Computed values

Crystal	Symmetry	Functional	Atomic volume [Å^3/atom]	measured
Al₆Li₅H₄	R3̄m, rhombohedral	r²SCAN	12	-
AgAlGeSe4	I-4	r2SCAN+rVV10	25	-
PrInO3	Pnma	r²SCAN	14	-
BiThAcSb	R3m, rhombohedral	r2SCAN+rVV10	36	-
LuLiO₂	I4₁/amd, tetragonal	r²SCAN	12	-
Mg₂Li₂O₃	R3̄m, rhombohedral	HSE06	9	-
KCaI3	R3c	r2SCAN+rVV10	43	-
Cu₂MgCaAs₂	Pnnm, orthorhombic	r²SCAN	18	-
Y₂LiSi₂	P4/mbm, tetragonal	r²SCAN	22	-
Mg₂ThC₂	P3̄m1, trigonal	HSE06+D3	15	-
Ni₂CaAs₂	I4/mmm, tetragonal	PBE	17	-
HgI2	I-42d	HSE06+D3	38	HgI2 (P42/nmc): volume = 39.67 Å³/atom (200 K, diffraction)
ordered Cd₀.₅Zn₀.₅TiO₃	R3, rhombohedral	r²SCAN	11	-
NaRbSiO₃	Pc, monoclinic	r²SCAN	15	-
PdLuAs	P6̄2m, hexagonal	r²SCAN	18	-
TiB₁₂	Fm3̄m, cubic	r²SCAN	8	-